Simulation summary

HSE06 gives the (211) surface of La3Bi5O12 (I-43m) (ending in 2 La over Bi2O4, from the bulk band edges) an ionization potential of 5.9 eV.

r2SCAN predicts that a SnPtTe(110) slab (P2_13) (half a layer of Sn termination above Pt2SnTe, from the bulk band edges) has an ionization potential of 4.6 eV.

HSE06 predicts that a Ga2MnO4(110) slab (Fd-3m) (half a layer of Ga termination above O, from the bulk band edges) has an ionization potential of 6.6 eV.

r2SCAN+rVV10 predicts that a TmTlTe2(10-14) slab (R-3m) (Te termination above TlTm, from the bulk band edges) (remark: 4f levels left out) has an ionization potential of 4.0 eV.

HSE06 predicts that a Cr10BaS16(010) slab (P-1) (2 S termination above 2 Cr, from the bulk band edges) has an ionization potential of 7.1 eV.

HSE06 gives a Ba8Sb4H2O(101) slab (I4/mmm) (BaO termination above Ba, from the bulk band edges) an ionization potential of 2.5 eV.

HSE06 predicts that a ZnMgLa2Se5(100) slab (Cmc2_1) (ZnMgLa2Se5 termination above ZnMgLa2Se5, from the bulk band edges) has an ionization potential of 5.0 eV.

r2SCAN gives a BeLiP(100) slab (P4/nmm) (half a layer of BeLiP termination above BeLiP, from the bulk band edges) an ionization potential of 4.5 eV.

r2SCAN predicts that a ZrSe2O6(011) slab (P2_1/c) (O termination above Se and O, from the bulk band edges) has an ionization potential of 8.2 eV.

r2SCAN predicts that a Sr3As2O8(0001) slab (R-3m) (Sr termination above 3 O, from the bulk band edges) has an ionization potential of 4.9 eV.

HSE06 predicts that a Nb3Bi5O15(100) slab (Pnc2) (half a layer of Bi termination above O, from the bulk band edges) has an ionization potential of 6.0 eV.

HSE06 gives a hexagonal NiSrO3(11-20) slab (P6_3/mmc) (O termination above SrNiO, from the bulk band edges) an ionization potential of 7.4 eV.

HSE06 gives the (102) surface of chalcopyrite AgInS2 (I-42d) (ending in AgInS2 over AgInS2, from the bulk band edges) an ionization potential of 6.4 eV.

In the lab, SnO2 (rutile, P42/mnm) shows an ionisation energy of 8.5 eV. HSE06 gives a tetragonal rutile SnO2(110) slab (O termination above Sn2O2, from the bulk band edges) an ionization potential of 9.2 eV.

r2SCAN gives a Cr2PbRb2O8(01-12) slab (R-3m) (Rb termination above O and O, from the bulk band edges) an ionization potential of 5.2 eV.

HSE06 predicts that a RuGaF6(01-12) slab (R-3) (F termination above 2 F, from the bulk band edges) has an ionization potential of 9.3 eV.